According to r2SCAN, Ac<sub>2</sub>CuLaS<sub>5</sub> (#36) has a mean Bader basin volume (La) of 20.9 Å³, a mean Bader basin volume (Cu) of 13.8 Å³, a mean Bader basin volume (Ac) of 24.0 Å³ and a mean Bader basin volume (S) of 27.9 Å³.

According to r2SCAN, CrGa<sub>2</sub>V<sub>5</sub> (#139) has a log moment slope with log volume of 6.58 and a hydrostatic bulk modulus of 159 GPa.

According to r2SCAN, Ni<sub>2</sub>Si<sub>4</sub>Zr<sub>3</sub> (#12) has an elastic constant (C46) of -5.9 GPa.

Experimentally, O4SrTm2 (Pnma) has a volume of 14.26 Å³/atom (diffraction). According to r2SCAN, O<sub>4</sub>SrTm<sub>2</sub> (#62) has a volume of 14.0 Å³ per atom.